Relaxed structures from a DFT study of interstitial Ar in WO3 (P21/c)

They can include metastable forms and reference structures, such as a clean host or a free molecule. Learned potentials proposed many of the starting structures, and made any amorphous part.

A periodic cell (ArO48W16), relaxed in r2SCAN with forces of up to 0.22 eV/Å left:
65
Lattice="0 -10.3897 0 10.5708 0 0.0118 5.0934 -5.1948 7.7434" pbc="T T T"
O 6.616 -8.829 0.012
O 3.939 -1.582 0.045
O 9.231 -6.815 0.085
O 3.958 -6.548 0.068
O 9.244 -1.639 0.08
O 7.752 -10.598 1.714
O 10.292 -10.201 1.741
W 6.593 -9.203 1.736
W 11.688 -9.07 1.718
O 2.386 -5.379 1.736
O 4.991 -4.96 1.729
O 10.279 -4.964 1.706
W 1.245 -3.985 1.676
W 6.42 -3.873 1.684
O 2.41 -10.543 1.813
O 7.657 -5.373 1.757
O 5.121 -10.261 1.881
O 5.444 -2.361 2.13
W 9.212 -11.826 2.23
W 3.805 -11.702 2.233
O 8.074 -7.997 2.229
O 2.743 -7.947 2.205
O 5.446 -7.574 2.162
O 10.721 -7.543 2.153
W 3.922 -6.582 2.239
W 9.089 -6.483 2.196
O 2.79 -2.812 2.186
O 8.078 -2.835 2.201
O 10.783 -2.368 2.211
O 11.774 -9.388 3.843
O 6.423 -4.146 3.804
O 9.126 -11.39 3.934
O 6.493 -9.391 3.853
O 3.871 -6.158 3.945
O 9.178 -6.194 3.922
O 11.766 -4.191 3.854
O 3.852 -11.426 3.967
W 6.544 -3.915 5.537
O 4.884 -13.239 5.63
O 10.189 -13.165 5.592
O 7.576 -12.815 5.628
O 12.851 -12.78 5.616
W 11.873 -9.097 5.573
W 6.385 -8.976 5.559
O 10.162 -8.072 5.615
O 4.83 -8.021 5.574
O 7.549 -7.603 5.575
O 12.828 -7.562 5.564
W 11.7 -3.787 5.563
O 7.855 -5.141 5.821
O 10.64 -10.595 6.004
O 7.923 -10.166 5.996
O 13.26 -10.209 6.024
W 9.214 -6.575 6.045
O 10.61 -5.422 6.01
W 14.498 -11.745 6.095
W 9.094 -11.53 6.073
O 5.343 -10.611 6.079
W 14.366 -6.392 6.116
O 5.299 -5.398 6.069
O 13.195 -5.006 6.098
Ar 9 -14.291 7.742
O 6.315 -14.022 7.711
O 6.385 -8.774 7.703
O 11.671 -8.786 7.691

A periodic cell (ArO48W16, charge -2), relaxed in r2SCAN with forces of up to 0.28 eV/Å left:
65
Lattice="0 -10.3897 0 10.5708 0 0.0118 5.0934 -5.1948 7.7434" pbc="T T T"
O 3.985 -6.605 0.046
O 3.966 -1.619 0.035
O 9.25 -6.839 0.075
O 9.265 -1.663 0.066
O 7.739 -10.598 1.687
O 10.323 -10.232 1.732
W 1.233 -9.122 1.688
W 6.644 -9.113 1.721
O 2.414 -5.374 1.692
O 7.695 -5.393 1.713
O 5.039 -5.01 1.727
O 10.328 -4.997 1.722
W 1.311 -3.904 1.673
W 6.539 -3.923 1.665
O 2.43 -10.574 1.754
O 5.147 -10.284 1.875
W 9.21 -11.752 2.213
W 3.94 -11.692 2.229
O 8.069 -7.983 2.205
O 2.727 -7.945 2.19
O 5.406 -7.627 2.158
O 10.707 -7.616 2.172
W 3.919 -6.52 2.22
W 9.227 -6.473 2.194
O 2.773 -2.797 2.163
O 8.055 -2.815 2.184
O 5.422 -2.443 2.16
O 10.725 -2.418 2.211
O 6.523 -9.431 3.834
O 11.801 -9.442 3.825
O 6.463 -4.208 3.799
O 11.806 -4.248 3.833
O 9.128 -11.363 3.924
O 9.185 -6.186 3.917
O 3.866 -6.149 3.933
O 3.854 -11.404 3.954
W 6.393 -9.094 5.549
W 11.779 -9.103 5.545
O 4.912 -8.001 5.547
W 6.457 -3.917 5.526
O 4.942 -13.196 5.585
O 10.26 -13.146 5.552
O 7.622 -12.84 5.613
O 12.892 -12.823 5.606
O 10.24 -8.014 5.557
O 7.6 -7.662 5.574
O 12.886 -7.604 5.56
W 11.704 -3.901 5.55
O 7.872 -5.149 5.86
W 9.091 -11.616 6.046
O 5.331 -10.609 6.043
O 10.634 -10.578 6.005
O 7.936 -10.2 6.022
O 13.261 -10.217 6.049
W 9.098 -6.571 6.034
O 5.305 -5.402 6.03
O 10.603 -5.406 5.997
W 14.379 -11.73 6.089
W 14.364 -6.471 6.093
O 13.227 -5.026 6.086
Ar 9.037 -14.315 7.737
O 6.338 -14.022 7.697
O 11.736 -13.998 7.73
O 6.385 -8.763 7.69
O 11.689 -8.783 7.683

A periodic cell (ArO48W16, charge +1, atomic moments summing to 0.9 μB), relaxed in r2SCAN with forces of up to 0.23 eV/Å left:
65
Lattice="0 -10.3897 0 10.5708 0 0.0118 5.0934 -5.1948 7.7434" pbc="T T T"
O 3.988 -1.639 0.046
O 9.244 -6.81 0.082
O 3.974 -6.606 0.051
O 9.253 -1.623 0.068
O 7.745 -10.595 1.718
W 6.588 -9.199 1.723
W 11.668 -9.046 1.716
O 2.402 -5.38 1.728
O 4.999 -4.966 1.719
O 10.291 -4.976 1.723
W 1.255 -3.987 1.675
W 6.406 -3.846 1.676
O 2.395 -10.557 1.787
O 10.287 -10.192 1.757
O 7.66 -5.36 1.768
O 5.098 -10.244 1.854
W 9.211 -11.825 2.231
W 3.78 -11.683 2.241
O 2.751 -7.962 2.174
O 8.065 -7.987 2.223
O 5.445 -7.585 2.156
O 10.714 -7.545 2.183
W 3.925 -6.587 2.229
W 9.067 -6.459 2.219
O 2.789 -2.81 2.199
O 8.07 -2.829 2.196
O 5.445 -2.359 2.164
O 10.776 -2.374 2.198
O 11.813 -9.402 3.85
O 6.436 -4.179 3.83
O 9.138 -11.403 3.941
O 6.496 -9.384 3.862
O 3.872 -6.179 3.939
O 9.148 -6.181 3.948
O 11.78 -4.186 3.861
O 3.83 -11.385 3.971
W 6.417 -3.822 5.541
O 4.832 -13.236 5.571
O 10.183 -13.178 5.588
O 7.565 -12.829 5.627
O 12.837 -12.757 5.627
W 11.89 -9.093 5.571
W 6.411 -8.982 5.565
O 10.169 -8.125 5.593
O 4.864 -8.016 5.586
O 7.564 -7.564 5.565
O 12.836 -7.556 5.567
W 11.716 -3.789 5.566
O 7.837 -5.144 5.935
O 10.677 -10.605 6.025
O 7.946 -10.17 5.995
O 5.323 -5.399 6.046
O 10.622 -5.45 6.002
W 14.463 -11.687 6.107
W 9.138 -11.539 6.064
O 5.355 -10.621 6.072
O 13.29 -10.176 6.071
W 9.258 -6.64 6.052
W 14.377 -6.397 6.106
O 13.218 -4.995 6.087
Ar 8.939 -14.371 7.661
O 6.269 -13.988 7.705
O 11.689 -14.026 7.742
O 6.398 -8.784 7.7
O 11.662 -8.762 7.688

A periodic cell (ArO48W16, charge -2, atomic moments summing to 1.9 μB), relaxed in r2SCAN with forces of up to 0.30 eV/Å left:
65
Lattice="0 -10.3897 0 10.5708 0 0.0118 5.0934 -5.1948 7.7434" pbc="T T T"
O 3.984 -6.603 0.047
O 3.966 -1.617 0.035
O 9.249 -6.837 0.075
O 9.264 -1.661 0.066
O 7.739 -10.597 1.689
O 10.325 -10.233 1.732
W 1.233 -9.119 1.689
W 6.644 -9.111 1.722
O 2.413 -5.373 1.694
O 7.694 -5.392 1.714
O 5.04 -5.011 1.726
O 10.329 -4.997 1.721
W 1.311 -3.902 1.674
W 6.539 -3.921 1.667
O 2.429 -10.574 1.754
O 5.148 -10.283 1.873
W 9.211 -11.75 2.212
W 3.94 -11.69 2.228
O 8.069 -7.981 2.204
O 2.726 -7.943 2.19
O 5.405 -7.627 2.159
O 10.706 -7.616 2.172
W 3.919 -6.519 2.219
W 9.227 -6.471 2.193
O 2.773 -2.796 2.162
O 8.055 -2.813 2.184
O 5.421 -2.442 2.161
O 10.724 -2.419 2.212
O 6.523 -9.43 3.833
O 11.802 -9.441 3.825
O 6.463 -4.208 3.799
O 11.806 -4.247 3.833
O 9.129 -11.364 3.923
O 9.186 -6.187 3.917
O 3.866 -6.149 3.932
O 3.855 -11.405 3.953
W 6.393 -9.096 5.549
W 11.779 -9.105 5.545
O 4.913 -8 5.545
W 6.457 -3.919 5.526
O 4.942 -13.196 5.584
O 10.261 -13.146 5.551
O 7.622 -12.842 5.613
O 12.892 -12.826 5.607
O 10.242 -8.014 5.556
O 7.599 -7.665 5.574
O 12.886 -7.606 5.561
W 11.704 -3.903 5.55
O 7.873 -5.149 5.859
W 9.091 -11.619 6.046
O 5.329 -10.608 6.044
O 10.633 -10.578 6.006
O 7.936 -10.202 6.021
O 13.263 -10.217 6.048
W 9.098 -6.573 6.034
O 5.304 -5.402 6.032
O 10.602 -5.405 5.998
W 14.379 -11.732 6.089
W 14.364 -6.474 6.093
O 13.228 -5.028 6.085
Ar 9.038 -14.313 7.736
O 6.338 -14.024 7.698
O 11.737 -14 7.73
O 6.386 -8.765 7.69
O 11.69 -8.785 7.684

A periodic cell (ArO120W40), relaxed in r2SCAN:
161
Lattice="5.0934 -10.3897 7.7434 -10.3788 -5.1948 -7.7494 5.4774 -10.3897 -7.7316" pbc="T T T"
W -3.603 -14.404 -13.82
O -3.643 -14.62 -11.672
O -6.243 -11.398 -11.554
O -0.995 -16.6 -11.544
W -3.689 -14.208 -9.963
O 0.047 -18.422 -9.9
O -2.535 -18.033 -9.908
W 1.562 -14.203 -9.936
O -5.237 -13.23 -9.916
O 0.03 -13.222 -9.912
O -2.549 -12.809 -9.947
O -4.767 -15.803 -9.484
W -1.024 -22.023 -9.392
O -2.201 -20.641 -9.442
W -1.025 -16.82 -9.391
O 0.5 -15.821 -9.414
O -2.183 -15.415 -9.437
W -6.325 -11.648 -9.399
W -1.031 -11.611 -9.394
O -4.801 -10.643 -9.401
O 0.5 -10.63 -9.408
O -7.474 -10.233 -9.423
O -2.208 -10.24 -9.425
O 1.543 -19.179 -7.784
O -3.743 -13.993 -7.791
O 1.547 -13.983 -7.794
O -3.754 -8.789 -7.797
O -1.101 -22.444 -7.687
O -1.095 -17.221 -7.68
O -6.401 -12.062 -7.694
O -1.11 -12.044 -7.693
O 4.18 -12.031 -7.686
O -6.37 -6.839 -7.68
O -0.038 -20.608 -6.072
W 1.461 -19.591 -6.079
O -0.052 -15.382 -6.063
O 5.222 -15.389 -6.054
W -3.797 -14.381 -6.076
W 1.482 -14.385 -6.083
O -2.654 -10.6 -6.053
O -5.345 -10.199 -6.076
O -0.05 -10.208 -6.103
O 5.243 -10.197 -6.055
W -3.816 -9.205 -6.091
W 1.468 -9.203 -6.086
O -7.929 -5.415 -6.053
O 2.643 -20.98 -6.041
O -2.642 -15.789 -6.041
O 2.624 -15.793 -6.032
O 2.636 -10.599 -6.033
O -5.352 -5.008 -6.017
O 0.424 -23.194 -5.559
O 0.403 -17.984 -5.559
W 4.151 -17.011 -5.557
O 3.006 -13.201 -5.564
O -4.87 -12.779 -5.567
O 0.406 -12.777 -5.591
O 5.69 -12.791 -5.573
O -2.298 -8.01 -5.567
O -4.885 -7.604 -5.558
O 0.372 -7.636 -5.587
O 3.011 -23.582 -5.546
W -1.113 -22.218 -5.515
O -2.274 -18.376 -5.526
O 2.995 -18.403 -5.546
W -1.117 -16.965 -5.523
O -2.277 -13.194 -5.542
W -6.41 -11.799 -5.528
W -1.125 -11.791 -5.54
W 4.159 -11.798 -5.547
O -7.573 -8.016 -5.546
O 3.003 -8.014 -5.524
W -6.422 -6.625 -5.52
W -1.144 -6.61 -5.515
O 1.387 -14.565 -3.953
O 1.391 -19.86 -3.923
O -3.833 -14.628 -3.909
O 6.712 -14.615 -3.912
O -3.865 -9.44 -3.923
O 1.372 -9.421 -3.94
O -3.872 -4.225 -3.913
O 4.112 -21.756 -3.818
O -1.174 -16.564 -3.816
O 4.142 -16.636 -3.846
O -6.445 -11.383 -3.822
O -1.158 -11.373 -3.832
O 4.109 -11.405 -3.833
O -1.194 -6.248 -3.795
W 1.352 -19.443 -2.216
W 6.693 -19.433 -2.205
O -0.159 -18.418 -2.177
O 2.55 -18.092 -2.222
O -2.754 -18.005 -2.162
O 7.829 -18.027 -2.201
W -3.888 -14.213 -2.205
W 1.376 -14.229 -2.23
W 6.674 -14.223 -2.198
O -5.431 -13.23 -2.177
O -0.152 -13.212 -2.181
O 5.188 -13.171 -2.159
O -2.743 -12.811 -2.197
W -3.903 -9.031 -2.214
W 1.355 -9.009 -2.231
O -0.174 -8.034 -2.156
O -2.76 -7.626 -2.185
O 2.518 -7.612 -2.214
W 1.396 -3.836 -2.17
O -0.149 -2.848 -2.153
O -2.751 -2.429 -2.194
O 5.133 -18.45 -2.144
O 2.558 -12.853 -2.131
O 2.797 -15.558 -1.902
O 2.901 -10.189 -1.812
O 8.188 -20.626 -1.707
W 4.06 -16.878 -1.707
O -4.984 -15.819 -1.672
O 0.265 -15.803 -1.694
O 5.555 -15.829 -1.745
O -2.396 -15.421 -1.675
W -1.212 -11.621 -1.665
W 4.069 -11.555 -1.693
O -4.985 -10.628 -1.671
O 0.313 -10.62 -1.681
O -2.38 -10.224 -1.706
W -1.241 -6.418 -1.666
O 0.298 -5.439 -1.683
O -2.384 -5.019 -1.701
W -1.233 -16.819 -1.645
O 1.391 -8.811 -0.068
O 6.667 -19.177 -0.047
O 3.963 -17.181 0.029
Ar 3.96 -14.287 -0.006
O 6.695 -14.06 -0.007
O -3.921 -13.98 -0.05
O 1.266 -14.037 -0.032
O -1.287 -12.026 0.042
O 3.991 -11.748 0.048
O -1.316 -6.834 0.044
O 1.355 -3.607 -0.038
W 1.286 -9.192 1.647
O 7.796 -15.8 1.734
W 1.24 -14.386 1.693
W 6.643 -14.408 1.72
O -0.235 -10.195 1.659
O 2.437 -5.41 1.708
W 1.275 -4.019 1.672
O 2.449 -15.769 1.778
O 2.452 -10.566 1.75
O 5.057 -10.164 1.752
O 5.172 -15.477 1.873
O 5.471 -12.809 2.134
O 0.217 -7.594 2.122
O 2.767 -13.131 2.199
O 0.202 -12.782 2.179
W -1.333 -11.778 2.206
W 3.97 -11.778 2.228
O 2.808 -7.993 2.209
O 1.212 -9.428 3.816
O 6.578 -14.604 3.862
O 3.951 -11.401 3.945
W 3.889 -11.633 6.077

A periodic cell (ArO120W40, charge -2, atomic moments summing to 1.9 μB), relaxed in r2SCAN:
161
Lattice="5.0934 -10.3897 7.7434 -10.3788 -5.1948 -7.7494 5.4774 -10.3897 -7.7316" pbc="T T T"
W -3.606 -14.321 -13.811
O -3.643 -14.614 -11.67
O -6.289 -11.365 -11.551
O -1.047 -16.562 -11.542
W -3.694 -14.245 -9.955
O 0.047 -18.375 -9.908
O -2.56 -18.02 -9.892
W 1.538 -14.24 -9.928
O -5.23 -13.186 -9.917
O 0.035 -13.172 -9.919
O -2.564 -12.8 -9.939
O -4.83 -15.755 -9.497
W -1.072 -22.054 -9.396
O -2.241 -20.625 -9.436
W -1.072 -16.864 -9.394
O 0.432 -15.776 -9.425
O -2.226 -15.407 -9.418
W -6.369 -11.696 -9.403
W -1.074 -11.639 -9.397
O -4.868 -10.594 -9.409
O -7.517 -10.229 -9.409
O -2.254 -10.233 -9.409
O 1.495 -19.143 -7.778
O -3.775 -13.957 -7.789
O 1.508 -13.949 -7.791
O -3.793 -8.751 -7.794
O -1.131 -22.435 -7.684
O -1.117 -17.221 -7.676
O -6.422 -12.06 -7.689
O -1.138 -12.04 -7.692
O 4.163 -12.021 -7.683
O -6.391 -6.835 -7.679
O -0.04 -20.615 -6.056
W 1.433 -19.511 -6.066
W -3.815 -14.303 -6.068
W 1.473 -14.296 -6.072
O -2.672 -10.567 -6.06
O -5.341 -10.195 -6.062
O -0.047 -10.218 -6.098
W -3.823 -9.121 -6.08
W 1.45 -9.121 -6.079
O -7.94 -5.378 -6.067
O 2.62 -20.948 -6.047
O -2.66 -15.756 -6.048
O 2.607 -15.759 -6.027
O -0.045 -15.388 -6.049
O 5.224 -15.392 -6.036
O 2.622 -10.562 -6.035
O 5.253 -10.197 -6.036
O -5.344 -5.018 -6.011
O 2.967 -23.544 -5.553
O 2.949 -18.372 -5.551
W 4.1 -16.935 -5.554
O -2.319 -13.159 -5.551
O 2.967 -13.164 -5.574
O -4.932 -12.778 -5.561
O 0.341 -12.786 -5.58
O 5.629 -12.794 -5.566
W 4.125 -11.709 -5.552
O -7.617 -7.98 -5.552
O -2.34 -7.974 -5.574
O 0.303 -7.65 -5.586
O 0.356 -23.203 -5.546
W -1.154 -22.143 -5.518
O -2.319 -18.341 -5.533
O 0.335 -17.994 -5.543
W -1.156 -16.875 -5.527
W -6.446 -11.714 -5.532
W -1.167 -11.71 -5.544
O 2.954 -7.979 -5.527
O -4.949 -7.608 -5.545
W -6.466 -6.553 -5.522
W -1.18 -6.518 -5.513
O 1.379 -19.855 -3.915
O -3.845 -14.615 -3.908
O 1.368 -14.557 -3.946
O 6.692 -14.604 -3.909
O -3.879 -9.435 -3.919
O 1.345 -9.414 -3.939
O -3.886 -4.217 -3.91
O 4.064 -21.708 -3.814
O 4.092 -16.607 -3.836
O -1.221 -16.525 -3.813
O 4.069 -11.375 -3.83
O -6.488 -11.344 -3.819
O -1.205 -11.332 -3.83
O -1.246 -6.213 -3.787
W 1.326 -19.479 -2.202
W 6.682 -19.47 -2.194
O -0.154 -18.369 -2.184
O 2.533 -18.083 -2.198
O 7.813 -18.013 -2.19
W -3.914 -14.251 -2.196
W 1.359 -14.261 -2.22
W 6.643 -14.261 -2.188
O -5.429 -13.18 -2.181
O -0.147 -13.157 -2.181
O 5.183 -13.129 -2.15
O -2.764 -12.801 -2.18
W -3.922 -9.069 -2.204
W 1.326 -9.051 -2.223
O -0.17 -7.983 -2.156
O -2.782 -7.618 -2.168
O 2.502 -7.606 -2.199
W 1.386 -3.879 -2.161
O -0.138 -2.8 -2.156
O -2.765 -2.423 -2.178
O 5.147 -18.398 -2.142
O -2.765 -18 -2.149
O 2.541 -12.839 -2.115
O 2.762 -15.533 -1.883
O 2.859 -10.181 -1.806
O 5.532 -20.972 -1.667
O 8.154 -20.616 -1.7
W 4.014 -16.916 -1.706
O -5.045 -15.773 -1.688
O 0.204 -15.754 -1.697
O 5.498 -15.781 -1.75
O -2.439 -15.41 -1.664
W -1.265 -11.662 -1.667
W 4.026 -11.587 -1.696
O -5.048 -10.582 -1.678
O 0.246 -10.572 -1.685
O -2.423 -10.211 -1.692
W -1.291 -6.449 -1.666
O 0.232 -5.393 -1.694
O -2.433 -5.011 -1.69
W -1.275 -16.85 -1.649
O 1.36 -8.774 -0.062
O 6.636 -19.142 -0.048
O 3.936 -17.168 0.034
Ar 3.942 -14.281 0.01
O 1.236 -13.998 -0.029
O 6.668 -14.024 -0.002
O -3.958 -13.941 -0.049
O -1.312 -12.017 0.048
O 3.971 -11.735 0.048
O 1.318 -3.577 -0.036
O -1.345 -6.82 0.051
O 7.767 -15.77 1.731
W 1.216 -14.308 1.7
W 6.629 -14.326 1.728
O 2.438 -10.528 1.748
O -0.228 -10.198 1.675
W 1.277 -9.112 1.659
O 2.423 -5.37 1.704
W 1.254 -3.944 1.681
O 2.43 -15.739 1.779
O 5.064 -10.17 1.767
O 5.16 -15.481 1.893
O 5.411 -12.815 2.135
O 0.148 -7.598 2.129
O 2.724 -13.102 2.187
O 0.128 -12.792 2.193
W -1.377 -11.687 2.203
W 3.929 -11.71 2.221
O 2.765 -7.951 2.203
O 1.198 -9.419 3.821
O 6.566 -14.595 3.864
O 3.909 -11.375 3.943
W 3.849 -11.677 6.072

A periodic cell (ArO120W40, charge +1, atomic moments summing to 0.9 μB), relaxed in r2SCAN with forces of up to 0.11 eV/Å left:
161
Lattice="5.0934 -10.3897 7.7434 -10.3788 -5.1948 -7.7494 5.4774 -10.3897 -7.7316" pbc="T T T"
W -3.643 -14.355 -13.819
O -3.663 -14.567 -11.663
O -6.286 -11.347 -11.55
O -1.046 -16.547 -11.537
W -3.704 -14.161 -9.955
O -0.007 -18.371 -9.911
O -2.584 -17.973 -9.901
W 1.525 -14.149 -9.928
O -5.271 -13.187 -9.919
O -0.009 -13.174 -9.902
O -2.592 -12.743 -9.933
O -4.8 -15.755 -9.48
W -1.062 -21.965 -9.387
O -2.244 -20.587 -9.428
W -1.057 -16.764 -9.389
O 0.468 -15.774 -9.414
O -2.212 -15.353 -9.424
W -6.33 -11.631 -9.4
W -1.062 -11.548 -9.392
O -4.822 -10.589 -9.41
O -7.485 -10.182 -9.413
O -2.221 -10.15 -9.434
O 1.481 -19.124 -7.783
O -3.786 -13.942 -7.788
O 1.503 -13.938 -7.782
O -3.795 -8.736 -7.79
O -1.133 -22.389 -7.683
O -1.127 -17.171 -7.682
O -6.412 -12.014 -7.694
O -1.15 -11.973 -7.69
O 4.18 -12.009 -7.683
O -6.409 -6.781 -7.682
O -0.075 -20.555 -6.052
W 1.425 -19.536 -6.077
O -0.091 -15.336 -6.05
W -3.838 -14.332 -6.073
W 1.443 -14.341 -6.071
O -2.692 -10.543 -6.052
O -0.08 -10.158 -6.086
O -5.382 -10.15 -6.064
W -3.856 -9.155 -6.082
W 1.437 -9.155 -6.08
O -7.969 -5.365 -6.054
O 2.607 -20.925 -6.039
O -2.679 -15.736 -6.04
O 2.591 -15.742 -6.018
O 5.186 -15.347 -6.032
O 2.607 -10.551 -6.043
O 5.207 -10.152 -6.043
O -5.394 -4.961 -6.001
O 2.97 -23.53 -5.553
O 0.383 -23.147 -5.552
O 2.953 -18.347 -5.554
O 0.36 -17.936 -5.551
O 2.96 -13.147 -5.555
O -4.914 -12.733 -5.559
O 0.359 -12.734 -5.567
O 5.647 -12.75 -5.557
O -2.337 -7.956 -5.556
O 0.343 -7.586 -5.561
W -1.15 -22.165 -5.512
O -2.318 -18.331 -5.542
W 4.118 -16.963 -5.535
W -1.16 -16.919 -5.52
O -2.321 -13.137 -5.543
W 4.12 -11.751 -5.532
W -6.449 -11.749 -5.517
W -1.166 -11.739 -5.53
O -7.615 -7.967 -5.549
O 2.967 -7.962 -5.525
O -4.93 -7.556 -5.548
W -6.464 -6.576 -5.512
W -1.178 -6.565 -5.502
O 1.374 -19.781 -3.904
O -3.87 -14.567 -3.903
O 6.692 -14.571 -3.907
O 1.356 -14.541 -3.927
O -3.896 -9.389 -3.913
O 1.362 -9.375 -3.926
O -3.895 -4.163 -3.907
O 4.071 -21.713 -3.812
O 4.082 -16.602 -3.816
O -1.228 -16.527 -3.811
O 4.06 -11.353 -3.82
O -6.489 -11.335 -3.811
O -1.221 -11.305 -3.825
O -1.232 -6.191 -3.788
W 6.796 -19.483 -2.186
W 1.313 -19.381 -2.198
O -0.197 -18.367 -2.169
O -2.796 -17.959 -2.157
O 2.491 -17.968 -2.192
O 7.781 -17.974 -2.197
W 6.641 -14.166 -2.199
W -3.932 -14.146 -2.201
W 1.274 -14.143 -2.217
O -5.49 -13.193 -2.171
O -0.232 -13.152 -2.212
O 5.139 -13.135 -2.173
O -2.805 -12.737 -2.186
W -3.952 -8.964 -2.21
W 1.321 -8.96 -2.219
O -0.208 -7.986 -2.159
O -2.806 -7.565 -2.175
O 2.488 -7.558 -2.192
W 1.419 -3.843 -2.166
O -0.176 -2.841 -2.159
O -2.789 -2.371 -2.167
O 5.111 -18.489 -2.142
O 2.507 -12.819 -2.117
O 5.516 -15.809 -1.76
O 2.741 -15.537 -1.819
O 2.863 -10.151 -1.773
O 5.575 -20.989 -1.657
O 8.205 -20.592 -1.701
W 4.152 -17.008 -1.703
O -5.004 -15.794 -1.682
O 0.234 -15.758 -1.709
O -2.43 -15.36 -1.673
W -1.273 -11.536 -1.66
W 4.044 -11.511 -1.69
O -5.022 -10.579 -1.672
O 0.27 -10.57 -1.684
O -2.425 -10.146 -1.676
W -1.276 -6.367 -1.655
O 0.276 -5.404 -1.683
O -2.412 -4.963 -1.69
W -1.284 -16.765 -1.646
Ar 3.869 -14.339 -0.101
O -3.972 -13.937 -0.052
O 1.336 -8.751 -0.06
O 6.634 -19.135 -0.045
O 4.003 -17.205 0.041
O 1.195 -13.986 -0.036
O 6.622 -14.012 -0.02
O -1.325 -11.971 0.04
O 3.988 -11.764 0.046
O 1.309 -3.563 -0.035
O -1.34 -6.781 0.054
W 1.254 -9.148 1.65
O 7.749 -15.753 1.721
W 6.597 -14.361 1.708
W 1.199 -14.343 1.693
O 2.423 -10.525 1.721
O -0.266 -10.147 1.678
O 2.403 -5.362 1.702
W 1.239 -3.972 1.676
O 2.405 -15.731 1.759
O 5.021 -10.126 1.755
O 5.11 -15.411 1.859
O 5.437 -12.77 2.144
O 2.743 -13.104 2.161
O 0.164 -12.737 2.182
W -1.37 -11.731 2.211
W 3.934 -11.741 2.22
O 2.769 -7.944 2.209
O 0.175 -7.558 2.162
O 1.233 -9.423 3.83
O 6.565 -14.581 3.864
O 3.902 -11.379 3.942
W 3.933 -11.684 6.073

A periodic cell (ArO48W16), relaxed in r2SCAN with forces of up to 0.24 eV/Å left:
65
Lattice="0 -10.3897 0 10.5708 0 0.0118 5.0934 -5.1948 7.7434" pbc="T T T"
O 4.131 -6.807 0.088
O 9.363 -6.736 0.12
O 3.996 -1.603 0.072
O 9.426 -1.616 0.063
O 7.726 -10.655 1.641
O 2.439 -10.552 1.716
W 6.77 -9.104 1.731
W 1.217 -9.035 1.705
O 2.428 -5.474 1.68
O 7.665 -5.432 1.726
W 1.482 -3.932 1.676
W 6.497 -3.876 1.719
O 5.089 -10.164 1.776
O 10.357 -10.238 1.838
O 5.019 -5.022 1.819
O 10.372 -5.006 1.827
O 2.823 -8.017 2.075
O 2.824 -2.804 2.098
O 8.037 -2.836 2.087
O 10.649 -2.561 2.072
W 9.255 -11.799 2.175
W 3.982 -11.527 2.183
O 8.15 -8.016 2.159
O 10.71 -7.597 2.202
W 4.01 -6.603 2.227
W 9.23 -6.334 2.222
O 5.419 -2.417 2.178
O 5.499 -7.64 2.268
O 6.64 -9.491 3.836
Ar 11.858 -11.728 3.924
O 9.114 -11.522 3.909
O 3.937 -11.367 3.928
O 11.885 -9.148 3.877
O 6.603 -4.174 3.857
O 11.921 -4.242 3.891
O 3.84 -6.265 3.951
O 9.109 -6.124 3.965
O 4.982 -13.157 5.536
W 6.575 -9.302 5.588
W 11.717 -8.937 5.61
O 5.003 -8.059 5.57
O 10.2 -7.959 5.585
O 7.576 -7.586 5.636
W 11.857 -4.137 5.646
W 6.461 -3.79 5.569
O 10.312 -13.24 5.675
O 7.647 -12.771 5.682
O 12.924 -7.577 5.771
O 13.004 -12.916 5.854
O 5.4 -10.635 6.003
O 10.642 -10.553 5.998
O 8.065 -10.21 6.05
O 10.662 -5.458 6.019
O 5.428 -5.405 5.982
W 9.293 -11.801 6.093
W 14.304 -11.68 6.135
O 13.256 -10.21 6.082
W 4.033 -6.604 6.057
W 8.956 -6.477 6.092
O 13.341 -5.07 6.094
O 8.002 -4.941 6.155
O 6.302 -13.973 7.715
O 11.712 -14.015 7.75
O 6.463 -8.849 7.687
O 11.596 -8.818 7.726

A periodic cell (ArO48W16), relaxed in r2SCAN with forces of up to 0.27 eV/Å left:
65
Lattice="0 -10.3897 0 10.5708 0 0.0118 5.0934 -5.1948 7.7434" pbc="T T T"
O 6.522 -8.802 0.02
O 4.038 -6.769 0.016
O 9.32 -6.732 0.02
Ar 1.322 -1.311 0.018
O 7.698 -10.64 1.681
W 1.112 -8.991 1.686
O 2.417 -5.455 1.728
O 7.635 -5.418 1.691
O 4.99 -4.968 1.738
W 6.41 -3.831 1.651
O 10.292 -10.169 1.792
O 5.076 -10.135 1.811
O 10.31 -4.937 1.839
O 2.468 -10.476 1.887
O 2.831 -8.026 2.033
O 8.103 -2.863 2.032
O 2.827 -2.788 2.043
W 3.887 -11.533 2.142
W 6.726 -9.188 2.134
O 8.175 -8.021 2.074
O 10.777 -7.499 2.123
W 9.129 -6.333 2.122
W 1.43 -4.015 2.145
O 5.495 -2.337 2.083
W 9.235 -11.834 2.169
O 5.541 -7.564 2.184
W 3.991 -6.642 2.153
O 10.745 -2.424 2.205
O 11.827 -9.34 3.807
O 6.591 -4.123 3.755
O 3.876 -11.49 3.897
O 9.079 -11.48 3.888
O 6.655 -9.384 3.883
O 3.811 -6.301 3.874
O 9.105 -6.228 3.883
O 11.936 -4.176 3.908
W 6.512 -4.057 5.51
O 4.928 -13.24 5.591
O 10.178 -13.224 5.551
W 11.806 -9.285 5.562
O 4.942 -8.01 5.633
O 10.251 -8.047 5.575
O 7.614 -7.64 5.622
O 12.824 -7.567 5.62
O 7.531 -12.754 5.669
O 12.819 -12.746 5.665
O 5.307 -5.392 5.736
O 5.399 -10.69 5.853
O 10.689 -10.682 5.884
O 10.683 -5.445 5.945
O 8.028 -4.983 5.928
W 11.578 -14.276 6.023
W 14.373 -11.879 5.996
W 8.97 -11.693 6.021
O 8.068 -10.138 6.016
O 13.37 -10.15 5.959
W 6.306 -9.15 5.984
W 9.11 -6.693 5.967
W 14.21 -6.47 5.997
O 13.295 -4.912 6.033
O 11.634 -8.859 7.642
O 6.334 -14.059 7.674
O 6.349 -9.065 7.74
O 9.154 -6.721 7.738
O 14.317 -6.732 7.739
